Calculated properties

## NiPt5Fe2 [I4/mmm]
HSEsol results
computed band gap: 0.00 eV

## BeZn4SeTe4 [Imm2], ε_biax = +1.5% in the (100) plane
hybrid DFT (HSE06) results
computed band gap: 2.21 eV

## bismuthinite (bismuth sulfide) [Pnma]
PBEsol+D3 results
computed band gap: 1.28 eV
experiment: band gap = 1.3 eV (orthorhombic)

## SnPtS3Se [Cm], +3% [001] uniaxial strain
DD-PBE0 results
computed band gap: 1.00 eV

## Be3SnS2Te2 [P3m1], at a pressure of 6 GPa
hybrid DFT (HSE06) results
computed band gap: 0.00 eV

## scheelite calcium tungstate
hybrid DFT (HSE06) results
computed band gap: 5.65 eV

## Al2B3N5 [Imm2], ε_biax = +2% in the (001) plane, all other strains zero
B1WC results
computed band gap: 4.36 eV

## calcium thioaluminate (CaAl2S4) [I422]
HISS results
computed band gap: 5.21 eV
experiment: CaAl2S4 (Fddd): optical gap = 4.83 eV (at 13 K, by optical absorption, on a single crystal)

## BaCaTe2 [R3m]
hybrid DFT (HSE06) results
computed band gap: 2.31 eV

## Ba2SbAsO6 [Fm-3m]
hybrid DFT (HSE06) results
remark: doubtful: two programs disagree under PBEsol
computed band gap: 1.40 eV

## LiZnSbO4 [I-4]
r2SCANh results
computed band gap: 3.43 eV

## Li3PTe4 [I-42m]
hybrid DFT (HSE06) results
computed band gap: 1.67 eV

## molybdenum dichloride dioxide (MoO2Cl2) [Pmc21]
SCAN+rVV10 results
computed band gap: 2.37 eV

## Al4AsO3 [I4/mmm]
HISS results
computed band gap: 0.00 eV

## germanium diiodide (GeI2) [P3m1]
evGW0@r2SCAN results
computed band gap: 2.97 eV
experiment: GeI2 (P-3m1): band gap = 2.59 eV (optical measurement)

## Ba2Ra4As3I3 [P-1]
hybrid DFT (HSE06) results
computed band gap: 1.92 eV